DFT results

hexagonal zirconium nitride (ZrN) [No. 194] by AM05 -> formation energy from the elements -1.81 eV/atom; vs experimental value: ZrN (Fm-3m): formation enthalpy = -365.3 kJ/mol (298 K, NIST-JANAF thermochemical tables)
orthorhombic indium bismuthide (InBi) [No. 59] by DFT (LDA) -> formation energy from the elements -0.01 eV/atom
orthorhombic ordered Hf$_{0.2}$Zr$_{0.8}$N [No. 71] by DFT-r2SCAN -> formation energy from the elements -1.99 eV/atom
cubic potassium bismuth hafnium oxide KBiHf$_2$O$_6$ [No. 225] by DFT-PBEsol -> formation energy from the elements -2.65 eV/atom
hexagonal RuCrCN [No. 186] by revTPSS (remark: doubtful: it includes the strain energy of another functional's geometry) -> formation energy from the elements 0.17 eV/atom
orthorhombic In$_4$PAs$_2$Sb [No. 38] by SevenNet-l3i5+D3(BJ) (machine-learned potential) -> formation energy from the elements -0.13 eV/atom
tetragonal K$_3$BaSe$_2$I [No. 123] by SCAN (remark: doubtful: it includes the strain energy of another functional's geometry) -> formation energy from the elements -1.56 eV/atom
orthorhombic barium iron niobate (Ba$_2$FeNbO$_6$) [No. 38] by DFT-r2SCAN (remark: doubtful: it includes the strain energy of another functional's geometry) -> formation energy from the elements -2.79 eV/atom
rhombohedral tantalum vanadium carbide Ta$_4$VC$_5$ [No. 166] by DFT-PBE -> formation energy from the elements -0.60 eV/atom
orthorhombic hafnium titanium silicide HfTi$_5$Si$_6$ [No. 47] by PET-MAD-S 1.6 (machine-learned potential) -> formation energy from the elements -0.50 eV/atom
monoclinic magnesium tin oxide MgSnO$_2$ [No. 11] by MACE-MPA-0 (machine-learned potential) (remark: doubtful: it includes the strain energy of another functional's geometry) -> formation energy from the elements -1.94 eV/atom
Y4PO4Cl [P2/m] by MACE-MPA-0 (machine-learned potential) -> formation energy from the elements -3.10 eV/atom
Zn5S2Se2Te [R3m] by DFT-PBEsol -> formation energy from the elements -0.63 eV/atom
B4 magnesium selenide by DFT-PBE -> formation energy from the elements -1.26 eV/atom; vs experimental value: MgSe (rocksalt, Fm-3m): formation enthalpy = -1.411 eV/atom (298 K)
tetragonal Ga$_5$NSb$_4$ [No. 82] by DFT-PBEsol -> formation energy from the elements -0.10 eV/atom
rhombohedral bismuth antimonide (BiSb) [No. 160] by PET-MAD-S 1.6 (machine-learned potential) -> formation energy from the elements -0.02 eV/atom
hexagonal Ti$_3$Ge$_2$Si [No. 194] by DFT-PBE -> formation energy from the elements -0.45 eV/atom
orthorhombic niobium vanadium oxide NbVO$_4$ [No. 65] by DFT-PBE -> formation energy from the elements -2.51 eV/atom
rhombohedral Cs$_2$SnCl$_3$I$_3$ [No. 160] by DFT-PBEsol -> formation energy from the elements -1.35 eV/atom
BaRu2P2 [I4/mmm] by MACE-MPA-0 (machine-learned potential) -> formation energy from the elements -0.95 eV/atom
tetragonal PtRh$_3$CuAl$_3$ intermetallic [No. 99] by DFT-PBE -> formation energy from the elements -0.85 eV/atom
rhombohedral GeSb$_2$Se$_2$Te$_2$ [No. 166] by MACE-MPA-0 (machine-learned potential) -> formation energy from the elements -0.01 eV/atom
cubic ordered Sn$_{0.375}$Si$_{0.125}$Ge$_{0.5}$ [No. 215] by WC -> formation energy from the elements 0.05 eV/atom
monoclinic ordered In$_{0.5}$Al$_{0.5}$N [No. 8] by PET-OMat-S (machine-learned potential) -> formation energy from the elements -0.65 eV/atom
WMoS4 [P-3m1] by rev-vdW-DF2 -> formation energy from the elements -1.00 eV/atom
tetragonal MnRu$_2$Al intermetallic [No. 139] by DFT-PBEsol -> formation energy from the elements -0.37 eV/atom
orthorhombic GeBi$_2$Se$_2$Te$_2$ [No. 44] by DFT-PBE (remark: doubtful: it includes the strain energy of another functional's geometry) -> formation energy from the elements -0.14 eV/atom
monoclinic Sn$_2$Si$_3$GeN$_8$ [No. 6] by DFT-PBEsol -> formation energy from the elements -0.43 eV/atom
trigonal ZrSi$_5$C$_6$ [No. 156] by DFT-PBEsol -> formation energy from the elements -0.14 eV/atom
trigonal ordered W$_{0.5}$Mo$_{0.5}$N [No. 156] by SCAN (remark: doubtful: it includes the strain energy of another functional's geometry) -> formation energy from the elements -0.33 eV/atom
SnSi2 [I4/mmm] by SCAN (remark: doubtful: it includes the strain energy of another functional's geometry) -> formation energy from the elements 0.57 eV/atom
orthorhombic BaScO$_2$I [No. 63] by DFT-PBEsol -> formation energy from the elements -2.84 eV/atom